Calculated properties

At the r²SCAN+rVV10 level, AgI-IV shows an atomic volume of 31.1 Å3/atom. As measured, AgI (P6mm) has a volume of 34.45 Å³/atom (diffraction).
According to r²SCAN, B4 Eu1 Mn1 [Cmmm, no. 65] has an atomic volume of 10.1 Å3/atom.